Simulation summary

| Crystal | Space group | experiment | Theory | Result |
|---|---|---|---|---|
| TaIr3 intermetallic | #139 | TaIr3 (Pm-3m): volume 14.67 Å³/atom (diffraction) | DFT (r2SCAN) | mean atomic volume 14.9 Å³ per atom |
| Kr | Fm-3m | Kr (solid, Fm-3m): exciton binding energy 1.5 eV (Frenkel exciton ground state), refractive index 1.346 (at 546.1 nm, solid at the triple point) | G0W0+BSE | lowest direct exciton binding energy 2.022 eV; photon energy of the first optically allowed exciton resonance 9.771 eV; lowest photon energy hν with α ≥ 10 μm⁻¹ 9.520 eV; reflectivity at 589 nm 2.465 %; refractive index n (λ = 589 nm) 1.373; refractive index n (λ = 193 nm) 1.469 |